ErPt (Pnma): calculated and measured properties

### Formation energy
| source | value | notes |
|---|---|---|
| PET-OMat-S (machine-learned potential) | -1.295 eV/atom | calculated |
| r2SCAN | -1.438 eV/atom | calculated |
| PBEsol | -1.148 eV/atom | calculated |
| measured | -237 kJ/mol, or -1.23 eV/atom | formation enthalpy, powder, direct synthesis calorimetry |